Q: What does PBEsol give for a vanadium-for-Ge substitution in Ge3Hf5 (No. 193) (substitution level 1/12)?
A: The density of states within about 0.4 eV of the Fermi level is 0.583 states/eV per atom.

Task: estimate the PBEsol result for an AuPSr(100) slab (No. 109) (8.5 Å thick film).
Answer: work function 3.18 eV

Task: estimate the PBEsol result for Ga2InLaPt (No. 129).
Answer: density of states within about 0.4 eV of the Fermi level 0.445 states/eV per atom

Task: estimate the PBEsol result for Pb5SnTe6 (No. 12).
Answer: hole mass (harmonic mean over directions) 0.092 m_e, shear modulus (Hill average) 27.84 GPa, Young's modulus (Hill average) 69.25 GPa, Poisson's ratio (Hill average) 0.244 and longitudinal speed of sound in a polycrystal 3.197 km/s

Q: What does SevenNet-0 (machine-learned potential) give for a neutral vacant Se site (next to 3 Ba, 1 Pb and 2 Sr) in Ba2PbSe4Sr (No. 10) (relative to the pure elements, supercell of 32 atoms)?
A: The defect formation energy is 2.29 eV.

Q: What does PBEsol give for a Sn-for-Pb substitution in FeNbO6Pb2 (No. 139) (substitution level 1/6) (remark: not the ground state)?
A: The density of states within about 0.4 eV of the Fermi level is 0.194 states/eV per atom, the spin polarisation near the Fermi level is 1.37 %, the net spin moment of the cell is 14.52 μB and the largest spin moment on one atom is 3.827 μB.

Task: estimate the N12 result for the (110) surface of Ca3Zn2Ga (P4/mmm) (10.2 Å film).
Answer: calculated band gap 0.00 eV

Task: estimate the AM05 result for a Pb-for-In substitution (site 5 of 7) in In7P6Sb (No. 8) (substitution level 1/21) (remark: doubtful).
Answer: net spin moment of the cell 0.215 μB and largest spin moment on one atom 0.042 μB

Q: What does rVV10 give for a neutral Br vacancy (next to 3 V) in V2MnBr6 (C2/m) (27-atom cell, from the pure elements) (remark: not the ground state)?
A: The defect formation energy is 3.88 eV.

Q: What does PBEsol give for Nb substituting for Ti in B2 TiRu (Pm-3m) (1 in 16)?
A: The density of states within about 0.4 eV of the Fermi level is 0.350 states/eV per atom.

Q: What does r2SCAN give for AuScSi (No. 187)?
A: The volume is 17.7 Å³ per atom.
In the lab, it shows a volume of 17.42 Å³/atom (diffraction).

Q: What does HSE06 give for a Li-for-Ag substitution (13-fold site) in Ag2Al4Cu3Ti (No. 8) (substitution level 1/6)?
A: The substitution energy is -0.33 eV.

Q: What does SevenNet-l3i5 (machine-learned potential) give for ordered Ba0.5Sr0.5Ni2Zn3 (No. 38)?
A: The transverse speed of sound in a polycrystal is 1.896 km/s and the elastic Debye temperature is 242.9 K.

Task: estimate the HSE06 result for LaNi6Ge4 (P-6m2).
Answer: density of states within about 0.4 eV of the Fermi level 0.443 states/eV per atom

Q: What does r2SCAN give for a Cr-for-Nb substitution in NbSbTa2 (No. 131) (substitution level 1/8)?
A: The lattice constant a is 5.271 Å, the lattice constant c is 5.225 Å, the mean distance from the doped site to its 14 nearest neighbours is 3.035 Å and the change in volume per atom is -1.021 %.

Task: estimate the r2SCAN+rVV10 result for Cr2Ga4Sc (No. 139).
Answer: calculated band gap 0.00 eV